Cs2NaBiCl6 (Fm-3m): calculated and measured properties

Volume: lab: 31.87 Å³/atom (298 K, diffraction) | calculated: r2SCAN meta-GGA 32.17 Å³/atom; r²SCAN+D4 31.75 Å³/atom; GGA-PBEsol 31.53 Å³/atom; HSE06 hybrid DFT 33.1 Å³/atom; rVV10 31.75 Å³/atom; r²SCANh 32.15 Å³/atom; revTPSS 33.1 Å³/atom; DFT-LDA 29.26 Å³/atom; PET-OMat-S (machine-learned potential) 33.8 Å³/atom; vdW-DF2 33.75 Å³/atom; GGA-PBE 33.79 Å³/atom; RPBE 36.93 Å³/atom; MS2 32.15 Å³/atom; PBE0 33.04 Å³/atom
Lattice constant a: lab: 10.839 Å (cubic double perovskite, single crystal, 300 K, X-ray diffraction); 10.843 Å (298 K, diffraction) | calculated: GGA-PBEsol 10.81 Å; HSE06 hybrid DFT 10.98 Å; revPBE 11.34 Å; revTPSS 10.98 Å; DFT-LDA 10.55 Å; optB86b-vdW 10.82 Å; vdW-DF3-opt2 10.78 Å; PBE0 10.97 Å; MS2 10.88 Å; r2SCAN meta-GGA 10.87 Å; r²SCAN+D4 10.83 Å; HSE06+D3 10.75 Å; HSEsol 10.81 Å; GGA-PBE 11.06 Å
Band gap: lab: 3.42 eV (optical gap, UV-vis absorption); 3.1 eV (optical gap, powder, diffuse reflectance) | calculated: G0W0 from r²SCAN, by G0W0, as the ionisation rates use it 6.16 eV; GGA-PBEsol 3.67 eV; HSE06 hybrid DFT 4.69 eV; mTASK, on the r²SCAN+rVV10 structure 5.47 eV; r²SCANh 4.78 eV; DFT-LDA 3.56 eV; an optimally tuned hybrid with spin-orbit coupling 5.19 eV; HSE06, on the r²SCAN+rVV10 structure 4.69 eV; QSGW with the vertex 6.38 eV; GGA-PBE 3.71 eV; PBE0@PBE 5.39 eV; r²SCAN-L 4.03 eV; r2SCAN meta-GGA 4.19 eV; r²SCAN0 5.68 eV